DFT results

When Pd2Au2Ag3 (C2/m) is calculated with PET-OMAD-S (machine-learned potential), the lowest optical phonon at the zone centre (negative if imaginary) is 78.76 cm⁻¹. We ran BEEF-vdW on AsP (R-3m) and found that its volume is 21.9 Å³/atom. When Na2AgPO4 (I-42m) is calculated with BLYP, the electron effective mass is 0.47 m_e. We ran TASK on CsMg2Zn2As3 (Pmmm) and found that its computed widest gap near the Fermi level is 1.854 eV and its computed gap between filled and empty levels is 1.854 eV. We ran EAM (force field) on Zr4PtAg (P4/mmm) and found that its shear modulus (Hill average) is 25.02 GPa, its Young's modulus (Hill average) is 70.13 GPa, its elastic constant C11 is 128.5 GPa, its elastic constant C12 is 109.3 GPa, its elastic constant C13 is 117.0 GPa and its elastic constant C33 is 126.8 GPa. When BaSrAg8Zn2 (P-6m2) is calculated with optB86b-vdW (remark: doubtful: it includes the strain energy of another functional's geometry), the formation energy is -0.19 eV/atom. We ran MS0 on KAg2PSe4(100) (I-42m) (13.7 Å thick layer) (remark: doubtful: it includes the strain energy of another functional's geometry) and found that its surface energy is 0.14 J/m2. When P_Se (next to 1 Ga and 3 V) in V3CoGaSe8 (R3m) (on 1 of 16 sublattice sites) is calculated with PBEsol+DMFT, the largest lasting moment of a d shell in the paramagnet is 0.852 μB and the largest instantaneous moment of a d shell is 1.959 μB. We ran DFT-PBEsol on Vac_C^{0} (next to 6 Hf) in Hf3VC4 (Pm-3m) (relative to the pure elements, supercell of 32 atoms) and found that its formation energy is 1.67 eV. We ran r2SCAN+rVV10+SOC on Ti3Ru (Cmcm) and found that its density of states within about 0.2 eV of the Fermi level is 0.879 states/eV per atom. When a neutral Zn vacancy (site 3 of 4) in Mg4Zn4S7Se (Pm) (32-atom cell) is calculated with r2SCAN+D4, the net spin moment of the cell is 2 μB and the largest spin moment on one atom is 0.356 μB. When LaVO4(001) (I4_1/a) (5.9 Å thick layer) is calculated with DFT-r2SCAN, the electron affinity is 3.37 eV. We ran DFT-HSE06 on MnCoGe (P31m) and found that its density of states within about 0.4 eV of the Fermi level is 0.153 states/eV per atom, its spin polarisation near the Fermi level is 67.00 % and its largest spin moment on one atom is 3.831 μB. When MnCoGe (hexagonal Ni2In-type, P63/mmc) is measured, the ordered moment is 2.4 μB (for Mn, NMR). When the (010) surface of CrSi2 (Fddd) (9.5 Å film) is calculated with DFT-HSE06 (remark: doubtful), the computed band gap is 0.00 eV. Measurements on bulk CrSi2 (hexagonal C40, P6222) find a band gap of 0.4 eV (quoted from earlier experiments). We ran vdW-DF2 on Cu3SbS4 (Pmn21) and found that its density of states within about 0.4 eV of the Fermi level is 0.280 states/eV per atom. When MgHfZn(100) (P4/nmm) (6.4 Å thick layer) is calculated with HSEsol+SOC, the density of states within about 0.2 eV of the Fermi level is 0.544 states/eV per atom.